Calculated properties

wz-Ga0.75Sc0.25N with a cation-site Gd concentration of 2.08%, no applied stress, one SQS realization with cell contents Ga35Sc12GdN48 | r2SCAN+rVV10 (remark: not checked against measurements) | lattice parameter a: 3.280 Å | lattice parameter c: 5.205 Å
indium-doped TiO2 anatase (2 In in place of titanium and 1 vacant oxygen site in 24 formula units), lowest-energy atomic arrangement found, Pmm2 after optimization at zero stress, referred to ideal anatase axes a ≤ b | DFT-PBEsol (remark: not checked against measurements) | lattice parameter a: 3.766 Å | unit-cell dimension b: 3.792 Å | c: 9.785 Å | volume per formula unit: 34.94 Å³
polar orthorhombic ZrO2 (space group 29) with cation-site Ga at 6.25% and compensating O vacancies on 1.56% of the O sublattice, (001) film, ε_xx = ε_yy = +1%, single SQS cell (Zr30Ga2O63) | DFT (LDA) (remark: not checked against measurements) | lattice parameter a: 5.249 Å | cell length b: 5.057 Å | lattice parameter c: 4.996 Å
a (110) superlattice of rutile TiO2 and HfO2, 2 and 2 cation planes in turn, stress-free, space group P-1, the ideal rutile cell's axes a ≤ b | DFT-PBEsol (remark: not checked against measurements) | lattice parameter a: 4.737 Å | unit-cell dimension b: 4.743 Å | c: 3.106 Å | volume per formula unit: 34.87 Å³ | maximum angular distortion of the unit cell from 90°: 1.5 degrees
polar orthorhombic Hf0.5Zr0.5O2 (space group 29) with cation-site Sc at 12.5% and compensating O vacancies on 3.12% of the O sublattice, (111) film, ε_xx = ε_yy = -2%, single SQS cell (Hf14Zr14Sc4O62) | r2SCAN+rVV10 (remark: not checked against measurements; the polar phase is strongly distorted) | lattice parameter a: 5.161 Å | cell length b: 5.026 Å | lattice parameter c: 5.066 Å
wurtzite Al0.83Sc0.17N with In on 12.5% of the cation sites, stress-free, one quasi-random Al34Sc8In6N48 cell | DFT-HSE06 (remark: not checked against measurements) | lattice parameter a: 3.230 Å | lattice parameter c: 5.102 Å
Sc-doped wurtzite AlN with Sc on 50% of cation sites, confined to alternate (0001) planes, Al24Sc24N48 cell at its equilibrium lattice parameters | r2SCAN+rVV10 | lattice parameter a: 3.321 Å | lattice parameter c: 5.147 Å
wurtzite GaN doped with O (12.5% of anion sites), charge-compensated by cation vacancies (4.17% of cation sites), Ga46N42O6 cell at its equilibrium lattice parameters | DFT-PBEsol (remark: not checked against measurements) | lattice parameter a: 3.182 Å | lattice parameter c: 5.178 Å
polar orthorhombic HfO2 (space group 29) with cation-site Mg at 3.12% and compensating O vacancies on 1.56% of the O sublattice, (111) film, ε_xx = ε_yy = -2%, single SQS cell (Hf31MgO63) | DFT (LDA) (remark: not checked against measurements) | lattice parameter a: 5.131 Å | cell length b: 4.948 Å | lattice parameter c: 4.976 Å
wurtzite AlN with Li on 16.7% of the cation sites and V on 16.7% of the cation sites, stress-free, one quasi-random Al32Li8V8N48 cell | DFT (LDA) (remark: not checked against measurements) | lattice parameter a: 3.153 Å | lattice parameter c: 4.770 Å
Ru3Sn7 in Im-3m | DFT-r2SCAN | lattice parameter a: 9.396 Å; vs experiment: a = 9.351 Å (Ir3Sn7 type (D8f))
LuRh in Pm-3m | DFT-PBEsol | lattice parameter a: 3.309 Å; vs experiment: a = 3.332 Å (diffraction)
rutile TiO2, C2/c phase, (111) film at 50% of the coherency strain on MoO2, ideal rutile frame with a ≤ b | r2SCAN+rVV10 (remark: not checked against measurements) | lattice parameter a: 4.653 Å | unit-cell dimension b: 4.653 Å | c: 2.937 Å | volume per formula unit: 31.77 Å³ | maximum angular distortion of the unit cell from 90°: 1.6 degrees
Al0.83Sc0.17N with 12.5% cation-site Lu doping in the layered-hexagonal (h-BN-type) phase, layers held planar, no applied stress, one SQS realization with cell contents Al34Sc8Lu6N48 | r2SCAN+rVV10 (remark: not checked against measurements) | lattice parameter a: 3.433 Å | lattice parameter c: 4.319 Å
Mg and Ta co-doped wurtzite AlN (16.7% and 8.33% of cation sites, respectively), (0001) film, ε_xx = ε_yy = +2%, single SQS cell (Al36Mg8Ta4N48) | DFT-r2SCAN (remark: not checked against measurements) | lattice parameter a: 3.247 Å | lattice parameter c: 4.949 Å
rutile TiO2, (101) film strained 25% of the way to the lattice of IrO2, space group P21/c, the ideal rutile cell's axes | DFT (LDA) (remark: not checked against measurements) | lattice parameter a: 4.564 Å | unit-cell dimension b: 4.524 Å | c: 2.921 Å | volume per formula unit: 30.16 Å³ | maximum angular distortion of the unit cell from 90°: 0.1 degrees
polar orthorhombic Hf0.5Zr0.5O2 (space group 29) with cation-site Mn at 3.12% and compensating O vacancies on 1.56% of the O sublattice, no applied stress, one SQS realization with cell contents Zr16Hf15MnO63 | r2SCAN+rVV10 (remark: not checked against measurements) | lattice parameter a: 5.245 Å | cell length b: 5.037 Å | lattice parameter c: 5.077 Å
polar orthorhombic (Pca21) HfO2 with Gd on 6.25% of the cation sites and compensating vacancies on 1.56% of the O sites, (111) film at -3% biaxial strain, one quasi-random Hf30Gd2O63 cell | r2SCAN+rVV10 (remark: not checked against measurements) | lattice parameter a: 5.179 Å | cell length b: 4.987 Å | lattice parameter c: 5.043 Å
Pt2Al3 in P-3m1 | DFT-r2SCAN | lattice parameter a: 4.211 Å | c: 5.193 Å; vs experiment: a = 4.208, c = 5.172 Å (Ni2Al3 type)
Sr/Ta co-substituted anatase TiO2 with 1 Sr and 2 Ta on the Ti sublattice per 16 f.u., energetically preferred among sampled configurations, mechanically free, C2 structure, axes a ≤ b of the anatase parent cell | r2SCAN+rVV10 (remark: not checked against measurements) | lattice parameter a: 3.793 Å | unit-cell dimension b: 3.793 Å | c: 10.101 Å | volume per formula unit: 36.34 Å³ | maximum angular distortion of the unit cell from 90°: 0.2 degrees
Zr3Au2Al in Fd-3m | DFT-r2SCAN | lattice parameter a: 12.363 Å; vs experiment: a = 12.27 Å (Ti2Ni type, sample almost single phase, X-ray powder diffraction)
GaN in the NaCl (B1) structure with 12.5% titanium on the metal sites and compensating metal vacancies on 4.17% of them, no applied stress, one SQS realization with cell contents Ga40Ti6N48 | DFT-PBEsol (remark: not checked against measurements) | lattice parameter a: 4.224 Å
rs-GaN with 16.7 cation% Mg and 16.7 cation% Zr, no applied stress, one SQS realization with cell contents Ga32Mg8Zr8N48 | DFT-PBEsol (remark: not checked against measurements) | lattice parameter a: 4.318 Å
zinc-blende Al0.67Sc0.33N co-doped with 2.08% Be on the cation sublattice and 2.08% O on the anion sublattice, no applied stress, one SQS realization with cell contents Al31Sc16BeN47O | DFT-PBEsol (remark: not checked against measurements) | lattice parameter a: 4.527 Å
perovskite NaTaO3, (001) film at -1% biaxial strain, space group Pnma, pseudocubic axes a ≤ b | DFT-PBEsol (remark: not checked against measurements) | lattice parameter a: 3.852 Å | unit-cell dimension b: 3.852 Å | c: 3.914 Å | volume per formula unit: 58.06 Å³ | mean angle subtended at a shared anion by adjacent octahedral cations: 156.8 degrees
layered hexagonal (held flat) Ga0.75Sc0.25N with Gd on 16.7% of the cation sites, stress-free, one quasi-random Ga28Sc12Gd8N48 cell | DFT (LDA) (remark: not checked against measurements) | lattice parameter a: 3.507 Å | lattice parameter c: 4.614 Å
cubic Laves phase SrPd2 in Fd-3m | DFT-r2SCAN | lattice parameter a: 7.857 Å; vs experiment: a = 7.826 Å (C15 Cu2Mg type)
polar orthorhombic ZrO2 (space group 29) with cation-site Be at 6.25% and compensating O vacancies on 3.12% of the O sublattice, no applied stress, one SQS realization with cell contents Zr30Be2O62 | r2SCAN+rVV10 (remark: not checked against measurements) | lattice parameter a: 5.265 Å | cell length b: 5.057 Å | lattice parameter c: 5.096 Å
wz-GaN with a cation-site La concentration of 25%, no applied stress, one SQS realization with cell contents Ga36La12N48 | DFT-PBEsol (remark: not checked against measurements) | lattice parameter a: 3.377 Å | lattice parameter c: 5.401 Å
polar orthorhombic ZrO2 (space group 29) with cation-site Be at 3.12% and compensating O vacancies on 1.56% of the O sublattice, (001) film, ε_xx = ε_yy = 0%, single SQS cell (Zr31BeO63) | DFT-r2SCAN (remark: not checked against measurements) | lattice parameter a: 5.286 Å | cell length b: 5.089 Å | lattice parameter c: 5.091 Å
aluminum-doped TiO2 anatase (2 Al in place of titanium and 1 vacant oxygen site in 8 formula units), lowest arrangement found, (101) film at -2% biaxial strain, space group P1, the ideal anatase cell's axes | DFT (LDA) (remark: not checked against measurements; the anatase cell is partly reconstructed; functionals give different space groups; for one orientation of the dopants) | lattice parameter a: 3.396 Å | unit-cell dimension b: 3.506 Å | c: 10.367 Å | volume per formula unit: 30.01 Å³ | maximum angular distortion of the unit cell from 90°: 13.2 degrees
Ce-alloyed polar Pca2₁ HfO2 with Ce on 12.5% of cation sites, (111) film, ε_xx = ε_yy = 0%, single SQS cell (Hf28Ce4O64) | DFT-PBEsol (remark: not checked against measurements) | lattice parameter a: 5.262 Å | cell length b: 5.076 Å | lattice parameter c: 5.108 Å